Computed values

DFT-HSE06 gives tetragonal Zr2SrBaO6 in No. 121 (remark: without LO-TO splitting) an ω_max(Γ) of 806 cm-1.
DFT-r2SCAN gives monoclinic La2C3N6 in No. 12 (remark: without LO-TO splitting) an ω_max(Γ) of 2063 cm-1. In the lab, La2C3N6 (C2/c) shows a highest zone-centre phonon of 2029 cm⁻¹ (powder, FT-IR in KBr pellet).
DFT-r2SCAN predicts that orthorhombic LiClO4 in No. 63 (remark: without LO-TO splitting) has an ω_max(Γ) of 1219 cm-1.